Calculated properties

Mo$_2$IrPt$_5$ in Amm2, #38, -2% (001) biaxial strain by DFT (PBEsol) => DOS within ~0.2 eV of E$_F$ 0.888 states/eV per atom, E$_{strain}$ 20.58 meV atom⁻¹, average in-plane stress (σ$_{xx}$ + σ$_{yy}$)/2 (tensile > 0) -11.18 GPa
L12 Ni3Sn in Pm-3m, +2.4% uniaxial strain along [001] by hybrid DFT (HSE06) (remark: doubtful: the average over energy may be far from the value at the Fermi level itself, and can even change the other way) => DOS within ~0.2 eV of E$_F$ 0.322 states/eV per atom
Ir$_7$Sn in Fm-3m, #225, at the lattice parameters of Pt$_7$Sn by OFR2 => DOS within ~0.2 eV of E$_F$ 0.891 states/eV per atom
Cu3Ti-type Cu$_3$Sn, shear strain of +3% between the [010] and [100] directions by DFT (LDA) => DOS within ~0.2 eV of E$_F$ 0.263 states/eV per atom
Au5AgSb in P4/mmm, -1.5% biaxial strain in the (100) plane by SCAN+rVV10 => DOS within ~0.2 eV of E$_F$ 0.401 states/eV per atom, E$_{strain}$ 2.629 meV atom⁻¹, average in-plane stress (σ$_{xx}$ + σ$_{yy}$)/2 (tensile > 0) -1.283 GPa
discandium carbide (Sc$_2$C) in P-3m1, #164, under 8 GPa pressure by DFT (PBEsol) => DOS within ~0.2 eV of E$_F$ 0.847 states/eV per atom, average Fermi velocity 2.049 10⁵ m/s
CaLaN in P4/nmm, #129, at the lattice parameters of BaLaN by DFT (r2SCAN) => DOS within ~0.2 eV of E$_F$ 0.515 states/eV per atom
Ni$_2$AgCuAl$_6$ in P3m1, #156, shear strain of +1.5% between the [0001] and [11-20] directions by DFT (r2SCAN) => DOS within ~0.2 eV of E$_F$ 0.190 states/eV per atom, E$_{strain}$ 0.797 meV atom⁻¹, shearing stress 1.194 GPa
ordered PbHgSe$_{0.5}$Te$_{1.5}$ in Pmm2, #25 by revTPSS => DOS within ~0.2 eV of E$_F$ 0.335 states/eV per atom
Cu7Ag in P-6m2, +1.5% biaxial strain in the (10-10) plane by DFT (PBEsol) => DOS within ~0.2 eV of E$_F$ 0.343 states/eV per atom, E$_{strain}$ 2.918 meV atom⁻¹, average in-plane stress (σ$_{xx}$ + σ$_{yy}$)/2 (tensile > 0) 2.579 GPa
TiNbV2N4 in P4/mmm, +2% biaxial strain in the (110) plane by MVS => DOS within ~0.2 eV of E$_F$ 0.707 states/eV per atom
FeS in P63/mmc by DFT (PBEsol) => DOS within ~0.2 eV of E$_F$ 1.051 states/eV per atom
Zr$_2$N$_2$Te in P6$_3$/mmc, #194 by hybrid DFT (HSE06) => DOS within ~0.2 eV of E$_F$ 0.056 states/eV per atom
tetramanganese nitride (Mn$_4$N) in Pm-3m, #221, uniaxial strain ∥ [111]: +0.8% by DFT (PBEsol) (remark: doubtful) => DOS within ~0.2 eV of E$_F$ 0.968 states/eV per atom, near-E$_F$ spin polarization 59.03 %, max. atomic spin moment m$_s$ 3.065 μB, E$_{strain}$ 0.703 meV atom⁻¹, stress along the uniaxial loading direction (positive for tension) 2.785 GPa [experimental value: unstrained Mn4N (Pm-3m): ordered moment 3.7 μB (for Mn, 300 K, corner Mn site, neutron diffraction)]
Ba$_2$CaTaO$_6$ in C2/m, #12, (001) plane strained biaxially by +1%, remaining dimensions unchanged by DFT (r2SCAN) => DOS within ~0.2 eV of E$_F$ 0.934 states/eV per atom, E$_{strain}$ 1.953 meV atom⁻¹, average in-plane stress (σ$_{xx}$ + σ$_{yy}$)/2 (tensile > 0) 2.419 GPa
Nb4Al3 in I4/mmm, +3% biaxial strain in the (001) plane, other dimensions held by DFT (PBEsol) => DOS within ~0.2 eV of E$_F$ 0.951 states/eV per atom, E$_{strain}$ 28.68 meV atom⁻¹, average in-plane stress (σ$_{xx}$ + σ$_{yy}$)/2 (tensile > 0) 8.918 GPa
TcCuF$_6$ in R-3, #148, at the lattice parameters of TcAgF$_6$ by SCAN+rVV10 (remark: doubtful: the average over energy may be far from the value at the Fermi level itself, and can even change the other way) => DOS within ~0.2 eV of E$_F$ 1.741 states/eV per atom
fcc nickel, uniaxial strain ∥ [111]: -0.75% by DFT (LDA) => DOS within ~0.2 eV of E$_F$ 1.752 states/eV per atom, average Fermi velocity 2.729 10⁵ m/s, near-E$_F$ spin polarization -78.89 %, max. atomic spin moment m$_s$ 0.601 μB [experimental value: unstrained Ni (Fm-3m): ordered moment 0.62 μB (for Ni, neutron scattering)]
Sr$_2$CdGeN in P2$_1$/m, #11 by DFT (LDA) => DOS within ~0.2 eV of E$_F$ 0.471 states/eV per atom
Pb3Zn2Te5 in R-3m, on the lattice of Pb3Cd2Te5 by DFT (PBEsol) => DOS within ~0.2 eV of E$_F$ 0.082 states/eV per atom
SrHg$_5$Bi$_4$ in P-3m1, #164 by mTASK => DOS within ~0.2 eV of E$_F$ 0.334 states/eV per atom
AuCu3-type YSn$_3$ in Pm-3m, #221 by LDA (VWN) (remark: doubtful) => DOS within ~0.2 eV of E$_F$ 0.509 states/eV per atom, average Fermi velocity 6.841 10⁵ m/s
Ru$_2$CoPtNi$_2$ in P4mm, #99, at the lattice parameters of Fe$_2$CoPtNi$_2$ by DFT (r2SCAN) => DOS within ~0.2 eV of E$_F$ 1.138 states/eV per atom, near-E$_F$ spin polarization -12.37 %, max. atomic spin moment m$_s$ 1.792 μB
Ir$_3$Si in I4/mcm, #140, -1% (110) biaxial strain by DFT (r2SCAN) (remark: doubtful: the average over energy may be far from the value at the Fermi level itself, and can even change the other way) => DOS within ~0.2 eV of E$_F$ 0.533 states/eV per atom
FeCo$_2$Si in P4/mmm, #123, at the lattice parameters of FeCo$_2$Ga by DFT (LDA) => DOS within ~0.2 eV of E$_F$ 0.992 states/eV per atom, average Fermi velocity 2.231 10⁵ m/s, near-E$_F$ spin polarization -60.10 %, max. atomic spin moment m$_s$ 2.569 μB, E$_{MCA}$ (positive: easy axis, negative: easy plane) -0.032 meV atom⁻¹, K$_u$ -0.475 MJ/m³ [experimental value: unstrained FeCo2Si (L2_1 full Heusler, Fm-3m): ordered moment 2.6 μB (for Fe, 300 K, XMCD at L2)]
V$_5$Se$_2$ in I4/mmm, #139, shear strain of +4.5% between the [100] and [001] directions by DFT (r2SCAN) => DOS within ~0.2 eV of E$_F$ 0.805 states/eV per atom
tantalum disulfide (TaS$_2$) in Fmm2, #42 by r²SCAN+D3(BJ) => DOS within ~0.2 eV of E$_F$ 0.748 states/eV per atom, average Fermi velocity 2.696 10⁵ m/s
Ta3CrAl2C2 in P3m1, +3% biaxial strain in the (0001) plane, other dimensions held by DFT (r2SCAN) => DOS within ~0.2 eV of E$_F$ 0.426 states/eV per atom, E$_{strain}$ 33.62 meV atom⁻¹, average in-plane stress (σ$_{xx}$ + σ$_{yy}$)/2 (tensile > 0) 12.27 GPa
ZrHfCu in P4/nmm, #129 by LAK => DOS within ~0.2 eV of E$_F$ 0.494 states/eV per atom
Ni$_4$AuSn in C2/m, #12 by v2-sregTM (remark: doubtful: the average over energy may be far from the value at the Fermi level itself, and can even change the other way) => DOS within ~0.2 eV of E$_F$ 0.928 states/eV per atom
AgCuSe$_6$ in C2/m, #12 by hybrid DFT (HSE06) => DOS within ~0.2 eV of E$_F$ 0.265 states/eV per atom
NbCr$_3$C$_4$ in Fmm2, #42 by r²SCAN+rVV10 => DOS within ~0.2 eV of E$_F$ 0.409 states/eV per atom